Sc$_3$Ni$_2$Si$_2$I (space group P6$_3$/mmc) | r2SCAN | V/N 18.7 Å^3/atom
Mg$_3$Hg$_2$Se$_5$ (space group I$\bar{4}$m2) | r²SCAN+rVV10 | modulus of rigidity 15 GPa | modulus of elasticity in tension 41 GPa
α-Bi$_2$O$_2$(SeO$_3$) | r²SCAN+rVV10 | K$_0$ 51 GPa
Fe$_4$Ni$_{15}$Ge (space group Cm) | r2SCAN | maximum magnetic moment on an individual atom 3.19 μ_B | μ_0M_s 1.19 T | magnitude of the spin polarisation P at the Fermi energy 54 % | min(E$_{non}$-FM) − E$_{FM}$ 8 meV per magnetic atom
PbS$_2$ (space group I4/mcm) | HSE06 | V/N 23.7 Å^3/atom
Lu3Hf2N4 (space group R-3m) | r2SCAN | V/N 13.9 Å^3/atom
V$_{57}$Te$_7$ (space group Im$\bar{3}$m) | r2SCAN | modulus of rigidity 67 GPa | modulus of elasticity in tension 180 GPa
CuVO$_2$ (space group C2/m), (0 0 1)-oriented surface, on: cation | r²SCAN+U (remark: with the H2O split) | H$_2$O adsorption energy at a metal or metalloid cation site -1.34 eV | cation-site adsorption energy of CO relative to that of H$_2$O -0.36 eV
PtGaGe (space group F-43m), (211) surface | r2SCAN | γ$_{surf}$ 1.17 J/m^2
TlTiSbO$_6$ (space group P312), (10$\bar{1}$1)-oriented surface | r2SCAN (remark: may be polar) | γ$_{surf}$ 0.95 J/m^2
majindeite (Mg$_2$Mo$_3$O$_8$) | r²SCAN+U+rVV10 | V/N 10.9 Å^3/atom [experiment: volume = 10.93 Å³/atom (293 K, diffraction)]
GeSiB5 (space group P21/c) | r2SCAN | ρ$_{calc}$ 3.41 g/cm3 | E$_{hull}$ (compound itself excluded from the hull) 42 meV/atom | atomisation energy per atom 5.61 eV atom⁻¹
Y$_2$O$_2$(SO$_4$) (space group C2/c) | an estimate of Ce³⁺'s light (PBEsol ΔSCF and a learned potential's force constants) | estimated Ce³⁺ Stokes shift 0.22 eV | estimated bandwidth of each component of the Ce³⁺ emission doublet at 300 K 194 meV
SrV$_4$O$_9$ (space group P4/n) | r²SCAN+U | ρ$_{calc}$ 3.89 g/cm3 | E$_{hull}$ (compound itself excluded from the hull) 17 meV/atom
Ba$_2$AlNbO$_6$ (space group R$\bar{3}$m) | r2SCAN | K$_0$ 140 GPa
magnesite (MgCO$_3$) (space group R$\bar{3}$c) | r²SCAN+rVV10 | magnetization M 0.00 μB/atom
Mg$_{15}$BeO$_{16}$ (space group P4$_2$/mmc) | r²SCAN0 | formation energy per atom -2.23 eV atom⁻¹
MnFe$_3$N$_4$ (space group P$\bar{4}$3m), (3 3 1)-oriented surface | r2SCAN | γ$_{surf}$ 1.57 J/m^2
SrSn2O5 (space group Cmcm) | HSE06 | theoretical lowest direct bandgap 3.46 eV | theoretical E$_{gap}$ with SO coupling 3.09 eV | ρ$_{calc}$ 6.02 g/cm3 | E$_{hull}$ (compound itself excluded from the hull) 126 meV/atom
NaSiB$_3$ (space group R$\bar{3}$m) | r²SCAN+rVV10 | ρ$_{calc}$ 2.37 g/cm3 | atomisation energy per atom 5.11 eV atom⁻¹
Rb$_3$VTeSe$_3$ (space group Pnma) | r²SCAN+rVV10 | K$_0$ 17 GPa
Y$_3$RhC$_4$ (space group C2/m) | r²SCAN+rVV10 | K$_0$ 122 GPa
Mg$_3$B$_2$N$_4$ (space group Ccce) | HSE06 | magnetization M 0.00 μB/atom
Al2V4O13 (space group C2/m) | r2SCAN | formation energy per atom -2.68 eV atom⁻¹
KSc$_6$Zr$_2$N$_9$ (space group P$\bar{3}$m1) | r2SCAN | ρ$_{calc}$ 4.63 g/cm3 | E$_{hull}$ (compound itself excluded from the hull) 5 meV/atom | atomisation energy per atom 6.37 eV atom⁻¹
Re$_2$Al (space group I4/mmm), (0 0 1)-oriented surface | r2SCAN | E$_{vac}$ − E$_F$ 4.15 eV
Mg$_{24}$Zn$_4$CrV$_3$O$_{32}$ (space group Fmmm) | r²SCAN+U | K$_0$ 172 GPa
BaPt$_5$ (space group P6/mmm), interstitial carbon | r2SCAN | binding energy E$_b$ of one inserted C atom -1.35 eV | V(host + one C atom) − V(host) 18.0 Å3 | net cell magnetic moment change ΔM for one added C atom 0.00 μ_B
YAlO$_3$ (space group Pnma) | r2SCAN | ε$_s$ 16.7 [experiment: static permittivity = 16 (300 K, at 10 GHz)]
wurtzite AlSb (space group P6$_3$mc) | QSGW with the vertex | E$_g$ (QSGW with vertex corrections) 1.88 eV | minimum vertical gap E$_g$,dir at the vertex-corrected QSGW level 1.88 eV [experiment: AlSb (F-43m): smallest direct gap = 2.22 eV; AlSb (phase not stated): band gap = 1.65 eV (77 K, indirect)]
SrLaCrGeO$_6$ (space group F$\bar{4}$3m) | r²SCAN+rVV10, with faces that a learned potential relaxed and DFT didn't | formation energy of a 5 nm nanoparticle from MLIP-relaxed slabs (no DFT relaxation) -2.752 eV atom⁻¹
Mg$_{14}$GeTe$_{16}$ (space group I$\bar{4}$2m) | r²SCAN+rVV10 | formation energy per atom -0.88 eV atom⁻¹